Task: estimate the r2SCAN result for BaSnV2O8 [P-3m1, #164] (remark: doubtful).
Answer: electron effective mass m* 3.15 m₀

Task: estimate the r2SCAN result for Ba4PtP [P2/m, #10] (-0.5% (010) biaxial strain).
Answer: maximum distance from P to its first-shell neighbors 3.174 Å

Q: What does PBEsol give for FePtNi10 [C2/m]?
A: The V/N is 11 Å3/atom.

Task: estimate the rVV10 result for NbTe2 [P6_3/mmc, #194].
Answer: ΔHf -0.4 eV per atom

Q: What does rVV10 give for Pb3Zn2Se5 [R3m, #160] (-1% (0001) biaxial strain)?
A: The min. optical phonon freq. at Γ (imag. as negative) is 18.74 1/cm.

Q: What does PET-MAD-S 1.6 (machine-learned potential) give for K2CdF6 [Fm-3m]?
A: The Hill-averaged shear modulus GH is 11.07 GPa, the Young's modulus E in the Hill approximation is 28.25 GPa, the stiffness matrix element C11 is 33.35 GPa, the stiffness matrix element C12 is 14.93 GPa, the stiffness matrix element C44 is 12.51 GPa and the isotropic Poisson ratio (VRH) is 0.277.

Q: What does optB88-vdW give for InS [R-3m, #166]?
A: The V/N is 27 Å3/atom.
Experimentally, InS (Pnnm) has a volume of 23.29 Å³/atom (diffraction).

Task: estimate the HSE06 result for Mg3HgS4 [Cmmm].
Answer: calculated direct band gap 1.137 eV

Q: What does HSE06 give for Zn2C [P6_3/mmc, #194] (lattice parameters set to Al2C values)?
A: The min. optical phonon freq. at Γ (imag. as negative) is -27.22 1/cm.

Q: What does r2SCAN give for MgLaSn [P6_3/mmc, #194]?
A: The electronic DOS in a window of about ±0.2 eV centered on the Fermi energy is 0.594 states/eV per atom, the direction-averaged Drude plasma frequency is 2.912 eV, the intraband plasma energy for polarisation parallel to the basal plane is 2.576 eV, the c-axis Drude plasma frequency is 3.488 eV, the ρ0λ averaged over transport directions is 22.45 10⁻¹⁶ Ω m² and the ab-plane ρ × λ is 33.55 10⁻¹⁶ Ω m².

Q: What does r2SCAN give for ScNb2Mn3 [P4/mmm, #123] (remark: without LO-TO splitting)?
A: The ω_max(Γ) is 234 1/cm.

Task: estimate the PET-OMAD-S (machine-learned potential) result for TaVC2 [Pmmn].
Answer: min. optical phonon freq. at Γ (imag. as negative) 103.8 1/cm